First-principles data

Formula & Symmetry & System & Functional & Result & lab value \\
\hline
trigonal Cd$_2$S$_3$SeZn$_2$ & #156 & - & DFT (PBEsol) & elastic stiffness constant C$_{13}$ 44.28 GPa; elastic stiffness constant C$_{33}$ 122.5 GPa; elastic stiffness constant C$_{44}$ 18.74 GPa; VRH Poisson's ratio 0.345; aggregate compressional wave velocity V$_P$ 4.385 km s⁻¹; transverse sound velocity v$_t$ of the polycrystalline aggregate 2.132 km s⁻¹ & - \\
rock-salt PbSe & Fm-3m & +0.8% biaxial strain in the (001) plane & PW91 & volume per atom 30.3 Å³ per atom & unstrained PbSe (Fm-3m): volume = 28.45 Å³/atom (120 K, diffraction) \\